DFT results

compound  space group  case  observed  method  remark  calculated band gap [eV]
hexagonal KZnP  P-6m2, hexagonal  constrained to the RbZnP lattice  -  r2SCAN0+SOC  -  2.0
monoclinic C14H8O2  P21/c, monoclinic  pressurized to 0.5 GPa  -  SCC-DFTB+LJ (tight binding)  -  2.2
hexagonal CuFeO2  P63/mmc, hexagonal  parallel spin configuration  CuFeO2 (delafossite, R-3m): band gap = 1.5 eV  AM05+U  doubtful: it relaxed to a cell whose proportions differ from the given one's by over 8%  1.3
orthorhombic RaAg2SiSe4  I222, orthorhombic  -  -  PBEsol  -  0.4
trigonal V2Sn3Se10  P-3m1, trigonal  -  -  HLE17  -  0.0
trigonal CdLaAu2Zn2  P-3m1, trigonal  uniaxial [11-20] strain of +2.25%, laterally clamped  -  BLYP  -  0.0
hexagonal Pd2BiTe  P-6m2, hexagonal  [1-100] axis strained uniaxially by +2.4%  -  BLYP  -  0.0
rhombohedral MgZn4Se2Te3  R3m, rhombohedral  -  -  PBEsol  -  0.6
tetragonal TaAg8  I4/mmm, tetragonal  -  -  HSE06  -  0.0
cubic TaNb3B4  Pm-3m, cubic  -  -  HSE06  -  0.0
monoclinic HfZrMo4O16  C2, monoclinic  -  -  r2SCANh  -  4.1
monoclinic Mg3P2  C2/m, monoclinic  biaxial ε∥ = -1.6%, (001) plane  unstrained Mg3P2 (Ia-3): band gap = 1.6 eV (approximate value)  HSE06  -  2.0
tetragonal Sr2TaNbN2O4  P4cc, tetragonal  pressurized to 5 GPa  -  PBEsol+DMFT  -  2.1
triclinic CaGe2O5  P-1, triclinic  -  -  MGGAC  -  3.8
orthorhombic CsNbS3  Amm2, orthorhombic  -  -  HSE06  -  1.7
monoclinic Al3P2As  C2/m, monoclinic  ordered, space group C2/m  -  HSE03  -  0.0
tetragonal TaRu  -  biaxial ε∥ = -1%, (100) plane  -  TM  -  0.0
tetragonal Tl2SeCl4Br2  I4/mmm, tetragonal  biaxial ε∥ = +3%, (001) plane  -  WC  -  2.2
monoclinic C2H6Cd  P21/c, monoclinic  pressurized to 0.5 GPa  -  M08-SO  -  6.8
monoclinic MgHgZn2TeSe3  Cc, monoclinic  -  -  HSE06  -  1.6
trigonal CoAu2Cu3Sn6  P3m1, trigonal  -  -  PBEsol  -  0.0
tetragonal Bi2OS2  P4/nmm, tetragonal  pressurized to 4 GPa  Bi2OS2 (P4/nmm): optical gap = 0.99 eV (from a Tauc plot that assumes a direct transition, at an unstated temperature, by diffuse reflectance, on a powder)  DD-r2SCANH  -  1.2
delafossite CuAlO2  R-3m  +3% uniaxial strain along [1-100], other dimensions held  -  AM05  -  1.9
tetragonal NbCrN  P4/nmm, tetragonal  biaxial ε∥ = +1.6%, (100) plane  -  revTPSS  -  0.0